| Crystal | Space group | Case | Functional | Remark | Result | experiment |
|---|---|---|---|---|---|---|
| alpha-O4Sr2V(1 0 0) | - | 7.6 Å film | DFT-PBEsol | doubtful | work function 2.22 eV | - |
| HfNbTa(11-20) | P3m1, no. 156 | 4.7 Å film | PET-OMAD-S (machine-learned potential) | - | surface energy 1.99 J/m² | - |
| SiV5 | Cmmm, no. 65 | - | OFR2 | - | density of electronic states g(E) within roughly 0.4 eV on either side of the Fermi level 1.022 states/eV per atom | - |
| HfZr2Ni4Ge2Si2 | Immm | - | AM05 | doubtful: it includes the strain energy of another functional's geometry | formation energy -0.89 eV/atom | - |
| platinum(IV) sulfide | R-3m, no. 166 | two-dimensional (2D) nanosheet, 3 layers | SCAN | doubtful | CBM effective mass 0.36 m0 | - |
| S10TaZr4 | C2/m, no. 12 | two-dimensional (2D) nanosheet, 1 layer | DFT-r2SCAN | - | work function 5.35 eV | - |
| AgGaSTe | Cc, no. 9 | - | DFT (LDA) | doubtful: it includes the strain energy of another functional's geometry | formation energy -0.37 eV/atom | - |
| InPd4Y5(1 0 1) | P4/mmm, no. 123 | 13.7 Å film | rMS-RPBEl | doubtful: it includes the strain energy of another functional's geometry | surface energy 1.35 J/m² | - |
| ordered Cd0.6Hg0.4Te | Imm2, no. 44 | - | DFT-HSE06 | - | theoretical bandgap energy 0.77 eV | - |
| Mn3Ge | P63/mmc | In substituting for Ge, 16.7% In | PBEsol+DMFT | - | maximum long-time d-shell magnetic moment in the paramagnetic phase 1.706 μ_B; largest instantaneous d-shell moment m_inst 2.515 μ_B | - |
| WZn6 | Fm-3m, no. 225 | - | DFT-HSE06 | doubtful | density of electronic states g(E) within roughly 0.4 eV on either side of the Fermi level 0.421 states/eV per atom | - |
| Sn2PtSe4S2 | C2/m | - | rev-vdW-DF2 | - | atomic volume 23.6 Å³/atom | - |
| Co2GaZr5 | I4/mcm, no. 140 | Zn_Ga, 1 in 4 | r2SCAN+rVV10 | - | density of electronic states g(E) within roughly 0.4 eV on either side of the Fermi level 1.009 states/eV per atom | - |
| Mo2RuTi2 | I4/mmm, no. 139 | - | DFT-r2SCAN | - | lattice constant a 3.109 Å; c-axis lattice parameter 15.69 Å; crystallographic density D_x 8.511 g/cm^3; average distance from each atom to its closest neighbor 2.660 Å; shortest interatomic contact 2.647 Å | - |
| ZnO | R3m | (11-20) surface, 9.7 Å film | Tersoff (force field) | - | surface energy 0.64 J/m² | - |
| AsPtSb | P21/c, no. 14 | - | DFT-PBEsol | - | atomic volume 20.9 Å³/atom | - |
| Ca3Ga3Ni2(0 1 0) | C2/m, no. 12 | 10.2 Å film | HSEsol | doubtful | density of electronic states g(E) within roughly 0.2 eV on either side of the Fermi level 0.351 states/eV per atom | - |
| Ba3O7Sn2 | I4/mmm, no. 139 | Nb_Sn, 1 in 4 | PBEsol+DMFT | - | maximum long-time d-shell magnetic moment in the paramagnetic phase 0.891 μ_B; largest instantaneous d-shell moment m_inst 1.489 μ_B | - |
| AlGa2Ir3 | P4/mmm, no. 123 | - | DFT-PBEsol | doubtful: the average over energy may be far from the value at the Fermi level itself, and can even change the other way | density of electronic states g(E) within roughly 0.4 eV on either side of the Fermi level 0.389 states/eV per atom | - |
| N4VZr3 | R-3m, no. 166 | Ti_V, 1 in 4 | DFT-r2SCAN | doubtful | net μ_spin per cell 5.637 μ_B; highest spin magnetic moment among all atomic sites 1.855 μ_B | - |
| IrGe | Pnma | - | PET-OMAD-S (machine-learned potential) | - | atomic volume 15.4 Å³/atom | volume 15.37 Å³/atom (diffraction) |
| RuTa2 | P-3m1, no. 164 | Au_Ru, 1 in 12 | r2SCAN+SOC | - | density of electronic states g(E) within roughly 0.4 eV on either side of the Fermi level 0.507 states/eV per atom | - |
| monoclinic lanthanum orthophosphate | - | Cl_O (site 2 of 4), 1 in 16 | DFT-r2SCAN | doubtful: it relaxed to a cell whose proportions differ from the given one's by over 8% | net μ_spin per cell 1 μ_B; highest spin magnetic moment among all atomic sites 0.159 μ_B | - |
| ordered MnP0.25Sb0.5As0.25 | Pm, no. 6 | - | DFT-HSE06 | - | density of electronic states g(E) within roughly 0.4 eV on either side of the Fermi level 0.425 states/eV per atom; electron spin polarization in an energy window around E_F -17.59 %; highest spin magnetic moment among all atomic sites 3.511 μ_B | - |